Calculated properties

- AsBiCd2O6 (#36): HSE06 calculated band gap E_g 3.68 eV
- O4SbTl3 (#173): r²SCAN r2SCAN electronic dielectric constant 4.81
- ZrAuZn4 (I-4m2): r²SCAN net magnetization 0.15 μB/atom
- O5SrV2 (#59): HSE06 calculated band gap E_g 3.28 eV
- InNaTe2 (#166): r2SCAN+rVV10 volume per atom 29.7 Å³/atom; vs measured: InNaTe2 (I4/mcm): volume 31.53 Å³/atom (diffraction)
- Pd2SrY (#123): r2SCAN+rVV10 K_0 64 GPa
- AuCaCd (#62): r²SCAN volume per atom 23.5 Å³/atom
- COTi2 (#141): r²SCAN modulus of rigidity (G) 169 GPa, modulus of elasticity 409 GPa
- La3Ni4O2P4 (#139), Cl at an interstitial site: r²SCAN ΔV_rel(Cl_i) 24.0 Å^3, Δμ_tot of the cell upon incorporation of a single Cl atom 0.00 Bohr magnetons
- PtYZn (#62), (101)-oriented surface: r²SCAN E_surf 1.28 J m⁻²
- NiP2W (#194), (10-14)-oriented surface: r²SCAN r2SCAN molecular adsorption energy of H2S -0.90 eV
- AgInTe4Zn2 (#121): RPBE (remark: relaxed again to a volume 9% larger than its try's) H adsorption energy (RPBE) 1.30 eV